First-principles data

Ti2Co2Cu2InAl (space group P-4m2) by SevenNet-l3i5 (machine-learned potential) → formation energy -0.35 eV/atom
hafnium platinum silicide (HfPtSi) (space group No. 189) by BLYP → formation energy -0.88 eV/atom
chromium aluminum gallium boride (Cr6Al2GaB6) (space group No. 12) by SevenNet-0 (machine-learned potential) → formation energy -0.51 eV/atom
intermetallic Au2Cu3 (space group No. 43) by PET-OMAD-S (machine-learned potential) → formation energy -0.01 eV/atom
rubidium vanadium chloride (RbVCl6) (space group No. 12) by PBEsol → formation energy -1.30 eV/atom
calcium zinc oxide (CaZn3O4) (space group No. 8), P1 ordering, 46% unlike pairs by vdW-DF → formation energy -2.04 eV/atom
intermetallic Ti5Co3 (space group No. 123) by MS1 (remark: doubtful: it includes the strain energy of another functional's geometry) → formation energy -0.43 eV/atom
Bi2S2Te (space group Immm) by HSE06 → formation energy -0.24 eV/atom
CsNa2SbSe4 (space group I-42m) by HSE06 → formation energy -0.90 eV/atom
cubic NiP2 by WC (remark: doubtful: it includes the strain energy of another functional's geometry) → formation energy -0.48 eV/atom [measured: NiP2 (C2/c): formation enthalpy -129.3 kJ/mol, or -0.4467 eV/atom (298 K, relative to white phosphorus)]
In2Al5As4Bi3 (space group R3m) by PBEsol → formation energy -0.11 eV/atom
Ba4SbTe2I (space group No. 67) by PET-OMat-S (machine-learned potential) → formation energy -1.60 eV/atom
magnesium yttrium nickel silicide (MgY2Ni4Si3) (space group No. 115) by PBEsol → formation energy -0.75 eV/atom
Al4CO4 (space group Cmc21) by PBEsol → formation energy -2.33 eV/atom [measured: formation enthalpy -2303 kJ/mol (powder, 298.15 K, vapour pressure measurements)]
intermetallic Cu4Sn (space group No. 166) by PET-OMat-S (machine-learned potential) → formation energy 0.27 eV/atom
intermetallic Pd12In2AlGa (space group No. 139) by PBEsol → formation energy -0.49 eV/atom
Ga7P2As4Sb (space group No. 160) by r2SCAN → formation energy -0.41 eV/atom
Cu3AgCd2Si2S8 (space group No. 5) by HSE06 → formation energy -0.61 eV/atom
Pb4ZnS4Se (space group No. 160) by r2SCAN → formation energy -0.62 eV/atom
CBr2S4 (space group No. 33) by r2SCAN (remark: doubtful: it includes the strain energy of another functional's geometry) → formation energy 0.02 eV/atom
copper cadmium tin sulfide (Cu4CdSnS6) (space group No. 10) by optB86b-vdW (remark: doubtful: it includes the strain energy of another functional's geometry) → formation energy -0.32 eV/atom
vanadium molybdenum boride (VMo3B4) (space group No. 36), Cmc21 ordering, 40% unlike pairs by LDA (remark: doubtful: it includes the strain energy of another functional's geometry) → formation energy -0.65 eV/atom
In7NAs6 (space group R3m) by MACE-MPA-0 (machine-learned potential) → formation energy -0.11 eV/atom
intermetallic PdAg (space group No. 11) by MACE-MPA-0 (machine-learned potential) → formation energy -0.04 eV/atom